Calculated properties

Within HSE06@PBE, triclinic Sb₂Ga₃AlP₆ (P1, #1) is found to have a computed band gap of 0.45 eV.

monoclinic Al₄GaBN₆ (Cm, #8) (at 3 gigapascals) was studied in HSE06@PBE, where its computed smallest direct gap equals 4.862 eV.

MnP-type NiSi (Pnma, #62) (at 5 gigapascals) was studied in GGA-PBEsol, where its lattice constant a equals 5.067 Å, its lattice constant b equals 3.341 Å, its lattice constant c equals 5.434 Å, its density equals 6.267 g/cm³, its mean distance to the nearest neighbour equals 2.250 Å and its shortest distance from Si to its first shell of neighbours equals 2.250 Å. In the lab, NiSi (Pnma) at ambient pressure shows a density of 5.927 g/cm³ (X-ray). In the lab, NiSi (Pnma) shows a = 5.175, b = 3.332, c = 5.609 Å (diffraction, on the paper's own axes).

Within Stillinger-Weber (force field), rhombohedral ordered Cd₀.₅Hg₀.₅Te (R3m, #160) is found to have a volume of 33.8 Å³ per atom.

Within GFN1-xTB (tight binding), Mo4SSe7 (P3m1) (remark: doubtful) is found to have a hole mass (harmonic mean over directions) of 2.418 m_e.

orthorhombic NiGe (Pnma) (-3% biaxial strain in the (010) plane) was studied in GGA-PBE, where its longest distance from Ni to its first shell of neighbours equals 2.809 Å and its strain normal to the (010) plane equals 3.839 %.

orthorhombic NiPtGeSi (Pmn2₁, #31) was studied in GGA-PBEsol, where its longest distance from Ni to its first shell of neighbours equals 3.012 Å.

Within GGA-PBEsol, tetragonal ZrHfSr₂O₆ (P4/mmm, #123) (at 10 gigapascals) is found to have a computed smallest direct gap of 3.688 eV.

Within r²SCAN, orthorhombic Ni₅PtFeMn (Immm, #71) ([001] axis strained uniaxially by -1%) is found to have a density of states within about 0.2 eV of the Fermi level of 0.459 states/eV per atom, a spin polarisation near the Fermi level of -35.37 % and a largest spin moment on one atom of 3.572 μB.

wurtzite AlN (P63mc) was studied in LDA, where its volume equals 10.2 Å³ per atom. Measurements on it find a volume of 10.43 Å³/atom (diffraction).

rutile HfO₂ was studied in HSE06@PBE, where its computed smallest direct gap equals 5.699 eV. Experimentally, HfO2 (monoclinic, P21/c) has a smallest direct gap of 5.61 eV (powder, 300 K, diffuse reflectance).

tetragonal GeSb₂Se₄ (I4̄m2, #119) (at 0.5 gigapascals) was studied in GGA-PBEsol, where its change in volume equals -0.848 %.